## Mg₂S₃Zn in P3̄m1
B3LYP results
calculated band gap: 3.03 eV

## C₂Hf₄N₃Zr in Imm2, +1% equibiaxial strain in (001)
vdW-DF-cx results
calculated band gap: 0.00 eV

## ordered Ge₀.₂₅Si₀.₇₅O₂ in C2/m
HSE06@PBE results
calculated band gap: 5.92 eV

## ordered HgS₀.₂₅Se₀.₇₅ in P3m1, +2.4% equibiaxial strain in (0001)
HSE06 results
calculated band gap: 0.00 eV

## O₅Ta₂ in Cm, [001]–[010] shear strain: +2.25%
PW91 results
calculated band gap: 3.18 eV
experiment: unstrained O5Ta2 (Amm2): band gap = 4.0 eV (powder, diffuse reflectance)

## CaO₃Ti in Pm3̄m, constrained to the CaZrO₃ lattice
PBEsol results
calculated band gap: 1.52 eV
experiment: unstrained CaO3Ti (Pnma): band gap = 3.5 eV (approximate value)

## NiO in R3̄m
LDA results
calculated band gap: 0.42 eV
experiment: band gap = 3.5 eV (4 K, optical reflectivity)

## GeHfO₄ in P4̄m2, under 20 GPa pressure
HSE06@PBE results
calculated band gap: 2.95 eV